First-principles data

cubic ordered KTa0.5Nb0.5O3 (Fm-3m) | DFT (PBEsol) | average high-frequency dielectric constant: 5.986 | n_∞ (orientational average): 2.447 | refractive index difference n_e − n_o: 0.000; vs measured: KTa0.5Nb0.5O3 (alloy): refractive index = 2.275 (film, at 488 nm)
Cd8Zn3HgS2Se10 (P1) | Stillinger-Weber (force field) | bulk modulus K: 58 GPa
tetragonal AlAs2Ga2P (I-4m2), (100) slab, thickness t = 7.9 Å | PBE+D3 (remark: doubtful: it includes the strain energy of another functional's geometry) | surface energy: 0.9 J m⁻²
hexagonal InTe (P63/mmc), sheet, 2 layers thick | HSE06@PBE | computed direct gap E_g,dir: 1.600 eV; vs measured: InTe (P63/mmc): band gap = 2.1 eV (film, 1 layer, scanning tunnelling spectroscopy)
ZnS (R3m), neutral Zn vacancy (site 1 of 4), 32-atom cell, Zn-rich | PET-OMat-S (machine-learned potential) | E_f: 3.9 eV
ZrTiS4 (P21/m), (010) surface, 3.7 Å film | DFT (PBEsol) | computed direct gap E_g,dir: 1.450 eV
InAlPAs (P3m1) | DFT (PBEsol) | a-axis lattice constant: 4.062 angstrom | cell length c: 6.722 angstrom | ρ_calc: 4.282 g/cm^3 | avg. NN distance r_NN: 2.472 angstrom | average distance from P to its 4 nearest neighbors: 2.469 angstrom
orthorhombic Cd4PbSe5 (Imm2), (100) slab, thickness t = 6.6 Å | DFT (PBE) | E_vac − E_CBM: 3.9 eV
monoclinic MoSTe (Cm), sheet, 1L | DFT (PBE) (remark: doubtful) | E_vac − E_CBM: 3.5 eV
trigonal HfN3Zr2 (P-3m1), O_N (next to 6 Zr), x_O = 16.7% | DFT (PBEsol) | a-axis lattice constant: 3.195 angstrom | cell length c: 7.904 angstrom | doped-site bond distance d_avg, averaged over the 6 nearest neighbours: 2.315 angstrom | relative variation of the volume per atom: -0.061 %
beta-NaFeO2-type MgN2Si, (010) slab, thickness t = 13.0 Å | LAK | E_vac − E_CBM: 2.2 eV
RuNiGe2 (P21), (100) surface, 9.5 Å film | DFT (PBE) | surface energy: 1.4 J m⁻²